optPBE-vdW gives a thin film exposing the (100) face of CaCuAl intermetallic (about 14 Å thick (on the ordered crystal's own axes)) a WF of 4.04 eV.

PBEsol predicts that neodymium titanium germanide (NdTiGe) [P4/nmm] has a mean atomic volume of 21.4 Å^3/atom. Experiment gives it a volume of 22.06 Å³/atom (diffraction).